Simulation summary

PBEsol predicts that BaO$_{4}$Pb$_{3}$ (Cmmm, no. 65) (remark: doubtful: the gap is so narrow that the bands may be inverted) has a direction-averaged hole mass m$_{h}$ (harmonic mean) of 0.094 m_e. r2SCAN+rVV10 predicts that Na6Si2O7 (C2/m) has a calculated E$_{g}$ of 2.96 eV. PBEsol predicts that Ba$_{3}$In$_{2}$O$_{6}$ (I4/mmm, no. 139) has an average volume per atom of 17.1 A^3/atom. As measured, it has a volume of 17.29 Å³/atom (diffraction). HSE06 predicts that Mg2Cd5Te7 (R3m) (+2.25% biaxial strain in the (0001) plane) has a cell length a of 4.726 Å, a unit-cell parameter c of 77.74 Å, a ρ of 4.981 g/cm3, an avg. NN distance r$_{NN}$ of 2.834 Å, a d$_{min}$(Cd–first shell) of 2.847 Å and a maximum first-shell bond length around cadmium of 2.872 Å. SevenNet-0 (machine-learned potential) gives Al$_{3}$SSe$_{3}$ (R$\bar{3}$m, no. 166) (remark: without LO-TO splitting) a highest-frequency Γ mode without LO–TO splitting of 356 cm^-1. r2SCANh predicts that strontia (Pm$\bar{3}$m, no. 221) (at 20 GPa) has a calculated minimum direct band gap of 4.016 eV. Experimentally, SrO (Fm-3m) has a smallest direct gap of 5.79 eV (at X, at an unstated temperature, by optical measurements, on a single crystal). r2SCAN gives AgI$_{4}$Ni (C2, no. 5) (remark: doubtful: the gap is so narrow that the bands may be crossed or inverted) a calculated E$_{g}$ of 0.14 eV. PBEsol gives AgAuBa$_{2}$In (Imm2, no. 44) a density of states N(E) averaged over approximately E$_{F}$ ± 0.2 eV of 0.662 states/eV per atom. BEEF-vdW gives copper cadmium germanium selenide (Aem2, no. 39) (remark: doubtful: it includes the strain energy of another functional's geometry) a formation energy per atom of -0.31 eV per atom. WC predicts that HgMg$_{2}$MnTe$_{4}$ (P3m1, no. 156) (remark: not the ground state) has an effective mass of electrons of 0.07 m_e. HSE06 predicts that BPt$_{2}$ (P6$_{3}$/mmc, no. 194) has a formation energy per atom of -0.27 eV per atom. PBEsol gives Al$_{3}$GeMnSiY$_{3}$ (P$\bar{6}$, no. 174) (no spin) a cell length a of 6.816 Å, a unit-cell parameter c of 4.188 Å, a ρ of 4.960 g/cm3 and an avg. NN distance r$_{NN}$ of 2.695 Å. HSE06 gives AlAs$_{2}$Ga (C2/m, no. 12) (on the lattice of GaAlP2) a calculated E$_{g}$ of 0.59 eV. r2SCAN+SOC gives trimanganese silicide (Pm$\bar{3}$n, no. 223) (remark: doubtful: the run may have ended in a false, metastable or unconverged electronic or spin state) a density of states N(E) averaged over approximately E$_{F}$ ± 0.2 eV of 0.760 states/eV per atom, a largest single-site spin moment (m$_{max}$) of 1.776 Bohr magnetons and a maximum absolute local orbital moment of 0.016 Bohr magnetons. In experiments on Mn3Si (Fm-3m), the ordered moment is 1.72 μB (single crystal, for Mn, single-crystal neutron diffraction). HISS gives V3Co (Pm-3n) (+1% biaxial strain in the (110) plane) an average volume per atom of 12.0 A^3/atom. PBEsol predicts that rocksalt zirconium mononitride has a second-order elastic constant C$_{44}$ of 124.0 GPa, a ν$_{H}$ of 0.250, a polycrystalline longitudinal sound velocity of 8.104 km/s, a S-wave velocity of the polycrystalline material of 4.679 km/s and a θ$_{D}$ from elastic constants of 679.1 K. Experiment gives it a C44 of 138 GPa (295 K, neutron scattering), a Poisson's ratio of 0.25 and a Debye temperature of 515 K (calorimetric). AM05 predicts that CoGe$_{4}$Pt$_{2}$ (C2/m, no. 12) has a density of states N(E) averaged over approximately E$_{F}$ ± 0.2 eV of 0.342 states/eV per atom. PBE+U predicts that BaFeNO$_{5}$ (Cm, no. 8) has an average volume per atom of 16.6 A^3/atom. PBEsol predicts that HfO$_{8}$Si$_{2}$Zr (Pm, no. 6) (remark: doubtful) has a direction-averaged hole mass m$_{h}$ (harmonic mean) of 3.025 m_e. MACE-MPA-0 (machine-learned potential) gives Ca2Ge (Fm-3m) an average volume per atom of 30.5 A^3/atom. Experiment gives Ca2Ge (P63mc) a volume of 31.39 Å³/atom (diffraction). PBEsol predicts that AlAs$_{2}$Ga$_{2}$P (Imm2, no. 44) has a bulk elastic modulus of 75 GPa. HSE06 predicts that In4GaB2P7 (Imm2) (on the lattice of In4GaB2As7) has a calculated E$_{g}$ of 1.02 eV. BEEF-vdW gives AlTa$_{5}$ (C2/m, no. 12) an average volume per atom of 18.0 A^3/atom. r2SCAN+D3(BJ) gives Ga₄Te₂SeS (No. 6) (uniaxial strain ∥ [010]: +1%) an energy difference ΔE with respect to the unstrained lattice of 0.686 meV atom⁻¹ and a uniaxial stress (tension positive) of 0.821 GPa.